First-principles data

GeSiO4 (Cmmm), +0.5% biaxial strain in the (100) plane / HSE06@PBE / calculated minimum direct band gap 4.482 eV
ordered SnS₀.₅Se₀.₅, nanosheet, +3.2% in-plane uniaxial strain perpendicular to the shortest lattice vector, other dimensions fixed / DFT-PBE / calculated minimum direct band gap 1.251 eV
Ba2BiNbO6 (Pmm2) / DFT-PBE / calculated minimum direct band gap 2.229 eV; vs measured: Ba2BiNbO6 (double perovskite, R-3): smallest direct gap 3.24 eV (film, UV-vis transmission and reflection)
LiBiTi₂O₆ (No. 146), biaxially strained by +2% in the (0001) plane / DFT-r2SCAN / calculated minimum direct band gap 3.218 eV
LaSc₂S₄Cl (No. 123) / WC / calculated minimum direct band gap 0.675 eV
Ca₃H₂I₄ (No. 139), at a pressure of 3 GPa / DFT-PBE / calculated minimum direct band gap 2.287 eV
ordered Si₀.₅Ge₀.₅ (No. 11), biaxially strained by +2% in the (001) plane / DFT-PBE / calculated minimum direct band gap 0.528 eV
BiBr₃ (No. 176) / DFT (LDA) / calculated minimum direct band gap 2.729 eV
SnBiSbTe₄, nanosheet / DFT (LDA) / calculated minimum direct band gap 0.755 eV
Bi₃SbTe₆, nanosheet / HSE06@PBE / calculated minimum direct band gap 1.564 eV
ordered Ga₀.₅Al₀.₅N (No. 156) / GW (G0W0@PBE) / calculated minimum direct band gap 4.039 eV
Mg2SSe (P-4m2), +0.5% uniaxial strain along [110] / PBE0@PBE / calculated minimum direct band gap 4.484 eV
AlScGa₆N₈ (No. 12) / DFT-r2SCAN / calculated minimum direct band gap 1.524 eV
ordered Sn₀.₅Si₀.₅O₂ (No. 3) / PBE+D3(BJ) / calculated minimum direct band gap 2.098 eV
chalcopyrite CuGaSe₂ (No. 122), biaxially strained by +1.5% in the (001) plane / GLLB-SC / calculated minimum direct band gap 1.032 eV; vs measured: unstrained CuGaSe2 (chalcopyrite, I-42d): band gap 1.63 eV (298 K)
Na₂TaNbO₆ (No. 83) / DFT-PBE / calculated minimum direct band gap 2.250 eV
ScGaAlN₃ (No. 156), shear strain of +1.8% between the [1-100] and [11-20] directions / GLLB-SC / calculated minimum direct band gap 3.530 eV
InGaAlN₃ (No. 36), at a pressure of 10 GPa / HSE06@PBE / calculated minimum direct band gap 2.877 eV
ordered Hf₀.₇₅Ti₀.₂₅O₂ (No. 215) / DFT-HSE06 / calculated minimum direct band gap 5.104 eV
ScPb₂TaO₆ (No. 38), -1% uniaxial strain parallel to [001] / DFT-PBEsol / calculated minimum direct band gap 2.719 eV
cubic SrF₂ (No. 225) / DFT-HSE06 / calculated minimum direct band gap 8.950 eV
β-Si₃N₄, biaxially strained by +0.5% in the (0001) plane / HSE06@PBE / calculated minimum direct band gap 6.070 eV; vs measured: unstrained Si3N4 (γ, spinel, Fd-3m): band gap 5.05 eV (direct)
Al2TaNbO8 (Cm), +3% uniaxial strain along [100], other dimensions held / DFT-PBE / calculated minimum direct band gap 3.042 eV
Ge₂SbAlS₅ (No. 156) / DFT-HSE06 / calculated minimum direct band gap 0.982 eV